Simulation summary

With PBE+D3(BJ), we obtain for ZnGa2S4 (R-3m) a formation energy of -0.7 eV/atom.

Calculations on Na2SO4 (Cmcm) with PET-OMat-S (machine-learned potential) yield a volume of 13 Å³/atom. When it is measured, the volume is 12.57 Å³/atom (diffraction).

Calculations on VOS (Pmn21) (on the lattice of TaOS) with vdW-DF yield a magnetic moment of 0.3 μB/atom.

Calculations on Pd5Cu2 (C2/m) ([100]–[010] shear strain: +3.6%) with GGA-PBE yield a density of states within about 0.2 eV of the Fermi level of 1.249 states/eV per atom, an energy relative to the unstrained cell of 4.544 meV/atom and a shear stress of 2.806 GPa.

With GGA-PBEsol, we obtain for Ba2TiVS6 (P-3m1) (+1% biaxial strain in the (0001) plane) a magnetic moment of 0.0 μB/atom.

Calculations on Cu4ICl3 (P-43m) (-3% biaxial strain in the (111) plane) with GLLB-SC yield a hole mass (harmonic mean over directions) of 0.892 m_e.

With rigid-ion Morse (force field), we obtain for ordered Mg0.4Zn0.6O (R3m) ((0001) plane strained biaxially by -1.6%) a volume of 12 Å³/atom.

With GGA-PBE, we obtain for LaMnCuIr2As12 (P-1) a density of states within about 0.4 eV of the Fermi level of 0.455 states/eV per atom.